TiRh3Au5 [Imm2] | DFT-PBEsol | mean atomic volume: 15.5 Å³ per atom
stannite Zn2CuGaS4 | DFT-HSE06 | mean atomic volume: 19.4 Å³ per atom [expt.: volume = 19.03 Å³/atom (299 K, diffraction)]
Yb2O2S [P-3m1] | MACE-MPA-0 (machine-learned potential) (remark: doubtful: it relaxed to a cell whose proportions differ from the given one's by over 8%) | mean atomic volume: 18.2 Å³ per atom
Nb4Cr2RuPd [#6] | PET-OMat-S (machine-learned potential) | mean atomic volume: 15.8 Å³ per atom
Hf3Au5 [#123] | DFT-PBEsol | mean atomic volume: 18.2 Å³ per atom
CsRb3C4O4 [Amm2] | DFT-r2SCAN | mean atomic volume: 19.4 Å³ per atom
K2Sb2STe2Se [P1] | DFT-PBEsol | mean atomic volume: 34.1 Å³ per atom
Y2Zr2O7 [C2/m] | r²SCAN+D3(BJ)-ATM | mean atomic volume: 16.2 Å³ per atom
Pb2Ta15O32 [#148] | MACE-MPA-0 (machine-learned potential) | mean atomic volume: 13.0 Å³ per atom
TiCoAl [#107] | DFT-r2SCAN | mean atomic volume: 13.4 Å³ per atom
HfPdAu2 [#59] | PET-OMat-S (machine-learned potential) | mean atomic volume: 17.6 Å³ per atom
Nb2C [Pnnm] | MACE-MPA-0 (machine-learned potential) | mean atomic volume: 14.0 Å³ per atom